Computed values

r²SCAN run on γ-molybdenum monocarbide, (101̄0) facet, C-terminated, with Mo beneath finished: work function = 5.3 eV; vs experimental value: MoC (phase not stated): work function 3.8 eV
r²SCAN run on Mg3Cu2Zn2P4 [P-3m1], (0001) surface, ending in Zn over P finished: work function = 3.3 eV
r²SCAN run on cubic Er₅Mg₂₄ [I4̄3m, no. 217], (100) facet, terminated by 4 Mg, with 4 Mg and 2 Er beneath finished: work function = 3.7 eV
r²SCAN run on orthorhombic MgNi₂O₃(O₂) [Cmcm, no. 63], (021) facet, terminated by half a layer of Ni, with half a layer of Mg, half a layer of O, half a layer of O, half a layer of O, half a layer of O, half a layer of Mg, half a layer of Ni and O beneath finished: work function = 5.0 eV
r²SCAN run on Chevrel-phase YbMo₆S₈, (101̄1) facet, terminated by half a layer of Yb, with S beneath finished: work function = 4.8 eV
r²SCAN run on CsCl-type MnZn, (100) facet, Mn-terminated, with Zn beneath finished: work function = 4.1 eV
r²SCAN run on orthorhombic ordered Ga₀.₇₅Al₀.₂₅ [Cmmm, no. 65], (010) facet, GaAl-terminated, with 2 Ga beneath finished: work function = 4.3 eV
r²SCAN run on orthorhombic TiMoN₂ [Pmmn, no. 59], (010) facet, terminated by half a layer of N, with TiMo beneath finished: work function = 5.8 eV
r²SCAN run on orthorhombic YSn₂ [Cmcm, no. 63], (021) facet, Sn-terminated, with Sn and Y beneath finished: work function = 4.3 eV
r²SCAN run on Rh₃In₂S₂ shandite, (101̄1) facet, S-terminated, with Rh₂In beneath finished: work function = 5.3 eV
r²SCAN run on orthorhombic Sc₃RhC₄ [Immm, no. 71], (112) facet, C-terminated, with Sc beneath finished: work function = 3.5 eV
r²SCAN run on monoclinic Sr₃Al₂Ge₄ [C2/m, no. 12], (201̄) facet, Ge-terminated, with Sr beneath finished: work function = 3.0 eV
r²SCAN run on Ta₄AlC₃ MAX phase, (101̄1) facet, terminated by TaAl (out of TaAlC), with Ta, C, TaC (out of Ta₂C) and C beneath finished: work function = 4.1 eV
r²SCAN run on Y11In6Ge4 [I4/mmm], (101) surface, ending in 2 Y over 2 In finished: work function = 3.3 eV
r²SCAN run on trigonal Sr₉Sn₃O₂ [P3̄m1, no. 164], (0001) facet, Sr₃Sn-terminated, with O, Sr₃Sn and O beneath finished: work function = 3.1 eV
r²SCAN run on orthorhombic Nb₅Ge [Cmmm, no. 65], (001) facet, terminated by half a layer of Nb₂Ge, with 3 Nb beneath finished: work function = 3.8 eV
r²SCAN run on orthorhombic Sr₂Pd₂Al [Fdd2, no. 43], (010) facet, Sr-terminated, with Pd beneath finished: work function = 2.3 eV
r²SCAN run on cubic Ca₄MgAu [F4̄3m, no. 216], (100) facet, terminated by 2 Mg, with Ca beneath finished: work function = 3.0 eV
r²SCAN run on Heusler Co2TiAl [Fm-3m], (111) surface, ending in Ti over Co finished: work function = 3.1 eV
r²SCAN run on CaCdSn [P-62m], (10-10) surface, ending in half a plane of Cd over CaCdSn finished: work function = 3.7 eV
r²SCAN run on Fe7Co [R-3m], (10-11) surface, ending in Fe over Fe, Fe and Co finished: work function = 3.9 eV
r²SCAN run on hcp erbium, (101̄0) facet, Er-terminated, with Er beneath finished: work function = 3.4 eV; vs experimental value: Er (P63/mmc): work function 3.25 eV (polycrystal, experimental value quoted from Rare Earth Metals and Alloys)
r²SCAN run on Fe2NiPdN [P4/mmm], (100) surface, ending in FeNiN over FePd finished: work function = 4.5 eV
r²SCAN run on tetragonal NdRu₂Ge₂ [I4/mmm, no. 139], (101) facet, terminated by half a layer of Nd, with Ru beneath finished: work function = 3.6 eV